Simulation summary

Crystal & Symmetry & Case & Theory & Remark & Result & experiment \\
\hline
ZnCdO2 & P4/mmm & (100) biaxial strain, ε_∥ = +3.6%, ε_⊥ = 0 & r2SCAN & - & electronic DOS in a window of about ±0.2 eV centered on the Fermi energy 0.077 states/eV per atom; total energy per atom referenced to zero strain 31.73 meV atom⁻¹; average of the two in-plane principal stresses (tension taken as positive) 11.25 GPa & - \\
CdHgTe2 & P3m1 & biaxially strained by +1% in the (0001) plane & HSE06 & - & calculated smallest direct gap 0.362 eV & - \\
BaTe2 & I4/mcm & +1% biaxial strain in the (001) plane & PBE & - & calculated band-gap energy 0.40 eV & - \\
Cu3HgC & Pm-3m & -1.2% biaxial strain in the (001) plane & r2SCAN & - & electronic DOS in a window of about ±0.2 eV centered on the Fermi energy 0.279 states/eV per atom & - \\
t-ZrO2 & - & +1.12% [110]/[001] shear strain & PBEsol & doubtful & harmonic mean of the directional hole effective masses 1.545 m₀ & - \\
Sc2GaAlO6 & Cm & -1.5% uniaxial strain along [100], other dimensions held & PBEsol & - & total energy per atom referenced to zero strain 1.247 meV atom⁻¹; σ_uniaxial (tensile > 0) -1.951 GPa & - \\
BaHI & P4/nmm & - & PBE & - & harmonic mean of the directional hole effective masses 0.683 m₀ & - \\
CoFe & Cm & +1.6% uniaxial strain along [100] & MEAM (force field) & - & total energy per atom referenced to zero strain 1.036 meV atom⁻¹; σ_uniaxial (tensile > 0) 1.732 GPa & - \\
AgHgAsS3 & Cc & - & SevenNet-l3i5 (machine-learned potential) & - & enthalpy of formation -0.13 eV atom⁻¹ & - \\
MnPt5Ni6 & P4/mmm & - & r2SCAN & - & cell volume per atom 13.0 Å³/atom & - \\
InAlNSb & P3m1 & - & PET-OMAD-S (machine-learned potential) & - & enthalpy of formation -0.01 eV atom⁻¹ & - \\
SrAg2ZrS4 & Cmm2 & - & PBE & doubtful & harmonic mean of the directional hole effective masses 0.946 m₀ & - \\
Cu2CoSnSe4 & Fmm2 & - & PBEsol & - & cell volume per atom 21.8 Å³/atom & Cu2CoSnSe4 (I-42m): volume = 22.72 Å³/atom (diffraction) \\
MgZnPI & P3m1 & - & SevenNet-0 (machine-learned potential) & - & enthalpy of formation -0.49 eV atom⁻¹ & - \\
HfVS4 & P-3m1 & - & PW91 & - & electronic DOS in a window of about ±0.4 eV centered on the Fermi energy 0.399 states/eV per atom; spin polarization P close to the Fermi level 69.56 %; largest atomic spin magnetic moment 1.067 μ_B & - \\
Au2HgInSn & P-6m2 & - & PBE & - & cell volume per atom 24.6 Å³/atom & - \\
Mn6ZnGeC2 & P4/mmm & ε_[001] = +1.5%, uniaxial & SevenNet-l3i5 (machine-learned potential) & - & total energy per atom referenced to zero strain 1.656 meV atom⁻¹; σ_uniaxial (tensile > 0) 2.879 GPa & - \\
SrMgGe & F-43m & - & PBEsol & - & lowest q = 0 optical phonon frequency ν_opt (minus sign if imaginary) 169.5 1/cm; optical anisotropy Δn (n_e − n_o) 0.000 & - \\
KI & - & atomically thin sheet & MACE-MPA-0 (machine-learned potential) & without LO-TO splitting & highest phonon wavenumber at q = 0 (without LO–TO splitting) 110 1/cm & - \\
In2GaP2Sb & I4mm & - & r2SCAN+SOC & doubtful & electronic DOS in a window of about ±0.2 eV centered on the Fermi energy 0.502 states/eV per atom & - \\
Ta2Nb4AsP5 & Cm & ε_[010] = +1%, uniaxial & r2SCAN & - & longest Ta bond length in the first coordination shell 2.608 Å; strain averaged over the two transverse directions -0.340 % & - \\
K2Se3 & Cmc2_1 & (010) biaxial strain, ε_∥ = -3%, ε_⊥ = 0 & LDA & - & harmonic mean of the directional hole effective masses 0.508 m₀; total energy per atom referenced to zero strain 11.60 meV atom⁻¹; average of the two in-plane principal stresses (tension taken as positive) -2.441 GPa & - \\
WTaSTe3 & P3m1 & at 4 GPa & rev-vdW-DF2 & - & volume change -7.667 % & - \\
InN & F-43m & P = 4.5 GPa & PBE & - & lattice constant a 4.994 Å; D_calc 6.869 g/cm³; mean nearest-neighbour (NN) spacing 2.163 Å; avg. NN distance at the In site (4 neighbors) 2.163 Å & InN (cubic, F-43m) at ambient pressure: density = 6.97 g/cm³ (X-ray); InN (zincblende, F-43m) at ambient pressure: a = 4.97 Å \\
TiSi3O8 & P3m1 & ε_[1-100] = +1.2%, uniaxial & rigid-ion Morse (force field) & - & total energy per atom referenced to zero strain 0.979 meV atom⁻¹; σ_uniaxial (tensile > 0) 1.428 GPa & - \\
AgFeF3 & Pnma & - & r2SCAN & - & largest atomic spin magnetic moment 3.690 μ_B & - \\
ZnAl4 & Ccce & - & PET-OMAD-S (machine-learned potential) & - & cell volume per atom 17.5 Å³/atom & - \\
BaFeO3 & Pm-3m & ↑↓↑↓ spin stacking of (111) planes & PBEsol & - & calculated band-gap energy 0.00 eV & - \\
SnSiO4 & Cmmm & biaxially strained by +3% in the (001) plane & r2SCAN & - & calculated smallest direct gap 2.678 eV & - \\
ScTaO4 & Cmc2_1 & uniaxial strain ∥ [100]: +2.4%, transverse dimensions constant & PBE & - & total energy per atom referenced to zero strain 5.185 meV atom⁻¹; σ_uniaxial (tensile > 0) 5.794 GPa & - \\
Zn6S5Se & P3m1 & - & LAK & - & CBM effective mass 0.21 m₀ & - \\
CdSnO2 & P4mm & - & r2SCAN+D3(BJ) & - & lattice constant a 3.887 Å; lattice parameter c 4.420 Å; D_calc 6.543 g/cm³; mean nearest-neighbour (NN) spacing 2.186 Å; distance from tin to the closest atom in its first coordination shell 2.170 Å; longest Sn bond length in the first coordination shell 2.170 Å & - \\